DFT results

TiNb5Co4Ni2 in Imm2
functional: GGA-PBEsol
average volume per atom: 14 Å3/atom

NbSe$_{2}$Cl$_{2}$ in P$\bar{1}$
functional: r2SCAN+D3(BJ)
average volume per atom: 24 Å3/atom
measured: volume 23.68 Å³/atom (diffraction)

double half-Heusler Ti$_{2}$Ni$_{2}$InSb
functional: PET-OMat-S (machine-learned potential)
average volume per atom: 18 Å3/atom

α-sodium monouranate
functional: r²SCAN
average volume per atom: 14 Å3/atom
measured: Na2UO4 (Pccn): volume 14.49 Å³/atom (diffraction)

PbCdSn$_{2}$Te$_{2}$Se$_{2}$ in Pmmm
functional: PET-OMat-S (machine-learned potential)
average volume per atom: 30 Å3/atom

BaN3Br in P21/m
functional: GGA-PBEsol
average volume per atom: 20 Å3/atom

orthorhombic GeS in Pnma
functional: rev-vdW-DF2
average volume per atom: 21 Å3/atom
measured: volume 20.54 Å³/atom (diffraction)

LiH4AsCO3 in P21/c
functional: r2SCAN+rVV10
average volume per atom: 10 Å3/atom

CaAu$_{2}$GaAl in I$\bar{4}$m2
functional: r²SCAN
average volume per atom: 20 Å3/atom

titanium monoarsenide in P2$_{1}$3
functional: MACE-MPA-0 (machine-learned potential)
average volume per atom: 16 Å3/atom

BaAu$_{2}$ in I4$_{1}$/amd
functional: r²SCAN
average volume per atom: 29 Å3/atom
measured: BaAu2 (P6/mmm): volume 27.44 Å³/atom (diffraction)

Ca$_{2}$Cu$_{3}$AlSn$_{4}$ in P$\bar{4}$m2
functional: r²SCAN
average volume per atom: 22 Å3/atom